Simulation summary

Formula, Space group, Case, Functional, Remark, Result, observed
vacant triply coordinated oxygen site next to a single Mg atom in HfO2 with Δμ(O) set to −3 eV, -, -, "VASP (HSE06 single points, Freysoldt)", -, depth of the first electron 1.29 eV; correlation energy U 0.719 eV; binding energy 1.87 eV, -
YBiCl6, R3, "(0001) surface, against: GaAs", "HSE06, with the vacuum from r²SCAN+rVV10", -, ionisation energy by HSE06 8.45 eV; electron affinity by HSE06 3.31 eV, -
Na5InO4, "Pmmn, no. 59", -, r2SCAN meta-GGA, -, density 3.21 g/cm³; energy above competing phases 6 meV/atom; cohesive energy 3.48 eV/atom, -
"MoC on 1.8 nm HfO2 and 0.7 nm SiO2, cap plane with 2 Al, oxygen plane with 2 N", -, -, DFT (PBEsol), -, work of separation 6.94 J/m², -
Lu2BeO4, "Pnma, no. 62", -, r2SCAN meta-GGA, -, volume 12.3 Å³ per atom, -
"GaP:Be ([Be] = 10^19 cm⁻³, growth temperature 1000 °C, anion share 0.58)", -, -, HSE (33% exact exchange) defect energies in mass action, -, log10 of the holes per cm³ 19.00, -
CF3OH···S(CH3)F complex, -, -, B3LYP-D3(BJ), -, stretch of the donor's bond 1.95 pm, -
surface with H2N–Si(O)–O–Si(O)–OH dimers under an applied strain of +0.5%, -, -, "VASP (PBE, half hole)", -, O 1s shift -0.01 eV; Si 2p shift of the right atom 1.96 eV, -
ZnTaAsO6, "P312, no. 149", -, NEVPT2, -, energy of Ni²⁺'s ³T2 band 0.68 eV; energy of Ni²⁺'s ³T1(F) band 1.17 eV; energy of Ni²⁺'s ³T1(P) band 2.91 eV, -
"Si: silicon with 1 C, 1 O, 1 Si and 1 H added, structure 3da2f3", -, -, r2SCAN meta-GGA, -, energy from the start -0.52 eV, -
Hf2Ni2Pb, "Cmmm, no. 65", -, r2SCAN meta-GGA, -, formation energy -0.41 eV per atom, -
tetragonal BaCu2S2, -, (114)-oriented surface, r²SCAN+rVV10, -, surface energy 0.76 J/m², -
Ca2ErCu3, "Amm2, no. 38", -, DFT (PBEsol), -, density 5.45 g/cm³; states at Fermi level 0.64 per eV per atom, -
MgNiAs, "Pnma, no. 62", (101)-oriented surface, RPBE, -, adsorption energy of Cl by RPBE -1.83 eV, -
CaRu3C, Pm-3m, (100) surface, r2SCAN meta-GGA, -, surface energy 1.95 J/m², -
CdGeO3 ilmenite, -, -, r2SCAN meta-GGA, -, density 6.83 g/cm³; energy above competing phases 12 meV/atom; cohesive energy 4.33 eV/atom, "CdGeO3 (diopside type, C2/c): density = 5.7 g/cm³ (direct density measurement)"
YVO4, I41/amd, -, r²SCAN+rVV10, -, volume 13.2 Å³ per atom, volume = 13.28 Å³/atom (diffraction)
Li2CdCl4, "Cmmm, no. 65", -, r2SCAN meta-GGA, -, volume 20.8 Å³ per atom, -
cubic (3C) C drift region of thickness 16 µm and dopant density 4 × 10^15 cm^-3, -, -, VASP (PBE), an upper limit, log10 of the tunnelling current at breakdown -20 A/cm², -
FeSi-type PdAl, -, (100)-oriented surface, RPBE, -, adsorption energy of H by RPBE 0.12 eV; adsorption energy of CO by RPBE -0.76 eV; adsorption energy of H less that of CO by RPBE 0.87 eV, -
NaBaScSi2O7, "P2_1/m, no. 11", -, r²SCAN+U ΔSCF, -, Stokes shift of Eu²⁺ 0.88 eV, -
Pt/Re/Os(0001) under −0.6% strain at 170 °C, -, -, VASP (RPBE), -, d-band centre -2.75 eV; lowest exchange energy with the second layer 1.09 eV; CO adsorption energy -0.953 eV; M-CO stretch of atop CO 447 cm⁻¹; C-O stretch of atop CO 2070 cm⁻¹, -
Rb2MgCl4, "I4/mmm, no. 139", -, r²SCAN+rVV10, -, computed band gap 5.66 eV, -
LaZrGe, "I4/mmm, no. 139", (001)-oriented surface, PET-MAD, -, "transition-state energy for splitting NH3 by a learned potential, which relaxed the structures 0.07 eV; adsorption energy of whole NH3 by a learned potential, which relaxed the structures -0.64 eV; energy of NH3's fragments side by side by a learned potential, which relaxed the structures -1.33 eV", -